CsK₂FeF₆ (F4̄3m) / r2SCAN+U (remark: the magnetic order is undecided) / net magnetic moment 0.50 μB/atom
KAuO (I4/mmm) / HSE06 / calculated band gap 2.76 eV
Mg₂Ni₃O₈ (R3̄m), no spin / r2SCAN+U / volume 10.3 Å³/atom
Ti₂Ta₅Ga₃C₄ (P6₃/mmc) / PBEsol / net magnetic moment 0.00 μB/atom
Li₂SeO₄·H₂O (P2₁) / G0W0 from r2SCAN, before the exciton / calculated band gap by G0W0, before the exciton 8.30 eV
Rb2InCrCl6 (Fm-3m) / r2SCAN+U+rVV10 / net magnetic moment 0.00 μB/atom
Cs₂BaSrI₆ (C2/m) / HSE06 with spin-orbit coupling / excess of the least direct gap over the band gap by HSE06 with spin-orbit coupling 0.23 eV / narrowing of HSE06's band gap by spin-orbit coupling 0.30 eV
α-Ti₂Be₁₇ / r²SCAN / density 2.48 g/cm³ / energy above competing phases -36 meV/atom / cohesive energy 4.10 eV/atom / states at Fermi level 0.19 per eV per atom; vs measured: density = 2.46 g/cm³ (rhombohedral, X-ray density)
Heusler Co₂TiAl (Fm3̄m) / r²SCAN / formation energy -0.60 eV/atom; vs measured: formation enthalpy = -220 kJ/mol (powder, 298 K, high-temperature direct synthesis calorimetry)
LaNiIn (P6̄2m) / r²SCAN / shear modulus 26 GPa / Young's modulus 69 GPa
AcBi₂O₄I (Pmmn) / r2SCAN+rVV10 / net magnetic moment 0.00 μB/atom
CrMnCo₄Si₂ (P4/mmm) / PBE / volume 11.2 Å³/atom
AlCr₃O₆ (C2) / r2SCAN+U / formation energy -2.62 eV/atom
Ra₂BiNbO₆ (R3̄) / HSE06 / calculated least direct gap 3.37 eV / density 8.73 g/cm³ / energy above competing phases 33 meV/atom
Li₃AlP₂ (Ibam) / PBE / formation energy -0.76 eV/atom
NaCaBi (P63/mmc) / HSE06 / calculated band gap 0.00 eV
Li5MnCl7 (P2/m) / r2SCAN+U+rVV10 / density 2.31 g/cm³
Rb₂CuAuI₆ (C2/m) / HSE06 / calculated band gap 1.06 eV
SrCa2Mn2O7 (I4/mmm) / r²SCAN / volume 11.3 Å³/atom
W₃Te₂Br₂ (R3) / HSE06 / calculated band gap 1.97 eV
ZrFe4P2 (P42/mnm), no spin / r²SCAN / volume 11.8 Å³/atom
Ti₂Co₃Al (P6₃/mmc) / r²SCAN / formation energy -0.31 eV/atom
Co₂F₇ (C2/c) / r2SCAN+U / formation energy -1.88 eV/atom
Zr₂Co₃Si (R3̄m) / r²SCAN / volume 13.6 Å³/atom
CuSe₂Cl (P2₁) / r2SCAN+rVV10 / net magnetic moment 0.00 μB/atom
LiBiS₂ (P3m1) / PBE / density 4.87 g/cm³ / energy above competing phases -20 meV/atom / cohesive energy 3.32 eV/atom
TlBiO₂ (P2₁/m) / DD-RSH-CAM with spin-orbit coupling / calculated excess of the least direct gap over the band gap by DD-RSH-CAM 0.82 eV
Rb2NiP2 (Pnma) / HSE06 / calculated band gap 2.01 eV
AgVP₂Se₆ (P1) / r2SCAN+rVV10 / formation energy -0.38 eV/atom
KNd₂NbO₆ (C2/m) / HSE06 / density 5.67 g/cm³ / energy above competing phases -20 meV/atom
Gd₃Os (Pnma) / r²SCAN / density 10.04 g/cm³ / states at Fermi level 0.67 per eV per atom
RbSmTe₂ (R3̄m) / PBEsol / formation energy -1.38 eV/atom